Task: estimate the r²SCAN+D3(BJ) result for In2GaAlSb4 (P3m1).
Answer: bulk modulus B_0 50 GPa

Q: What does DFT-r2SCAN give for LuAgTeSe (P2/m)?
A: The ρ_calc is 7.807 g cm⁻³, the average nearest-neighbour interatomic distance is 2.822 Å, the a is 6.926 Å, the lattice constant b is 4.197 Å, the lattice parameter c is 7.171 Å and the conventional unit-cell parameter β is 92.78 degrees.

Task: estimate the BLYP result for CrRuP (Pnma) (P = 7.5 GPa).
Answer: net magnetic moment μ 0.00 μB per atom

Q: What does r²SCAN-L give for Ta₈Ni₃Pt (I4/m) (remark: doubtful: it includes the strain energy of another functional's geometry)?
A: The energy relative to the P422 ordering is 6.252 meV per atom.

Q: What does DFT-r2SCAN give for Na₂LiCa₆N₃Te₃ (C2/m)?
A: The enthalpy of formation is -1.21 eV/atom.

Experimentally, unstrained CuInS2 (chalcopyrite, I-42d) has a band gap of 1.53 eV (single crystal, 300 K, spectroscopic ellipsometry).
Task: estimate the evGW0@r²SCAN result for CuAu-ordered CuInS₂ (P-4m2) (+1.6% (001) biaxial strain).
Answer: calculated minimum vertical band gap 0.459 eV and median photon energy of the optical transitions 4.785 eV

Q: What does DFT-PBEsol give for β-Ga₂Se₃ (uniaxial strain ε = +2% along [001])?
A: The average electron effective mass is 0.12 m_e.

Task: estimate the DFT-r2SCAN result for Cu₄NiSi₂S₇ (C2).
Answer: shortest Ni–neighbor distance in the first coordination shell 2.274 Å and maximum first-shell Ni–neighbour separation r_max 2.275 Å

Task: estimate the DFT-HSE06 result for Mn₅CuGe₂ (Amm2).
Answer: net magnetic moment μ 2.52 μB per atom

Q: What does DFT-r2SCAN give for TiSe (Pnma) (uniaxial strain ε = -0.8% along [001])?
A: The electronic DOS in a window of about ±0.2 eV centered on the Fermi energy is 0.518 states/eV per atom, the strain energy is 0.542 meV per atom and the uniaxial stress (tension positive) is -1.077 GPa.

Task: estimate the DFT-HSE06 result for BaCa₃Se₄ (I4/mmm).
Answer: calculated band gap 2.92 eV

Task: estimate the DFT-r2SCAN result for GaNbO₄ (P1) (65% unlike-species pairs, P1 ordering).
Answer: energy relative to the C2/m ordering 63.02 meV per atom

Q: What does DFT-r2SCAN give for CaLi (Pm-3m)?
A: The electronic DOS in a window of about ±0.2 eV centered on the Fermi energy is 0.871 states/eV per atom, the mean Fermi speed is 5.886 10⁵ m/s, the modulus of rigidity (Hill average) is 9.16 GPa, the VRH-averaged elastic modulus E is 23.18 GPa, the c11 is 25.49 GPa and the c12 is 11.97 GPa.

Q: What does DFT-PBEsol give for delta-NbNi₃?
A: The elastic-constant Debye temperature T_D is 447.1 K.

Q: What does DFT (LDA) give for V₄Pd₅Pt₃ (C2) (+4.5% equibiaxial strain in (001), other strain components zero)?
A: The electronic DOS in a window of about ±0.4 eV centered on the Fermi energy is 0.934 states/eV per atom.

Task: estimate the revPBE0 result for ScAgHfSe₄ (Imma).
Answer: calculated band gap 1.84 eV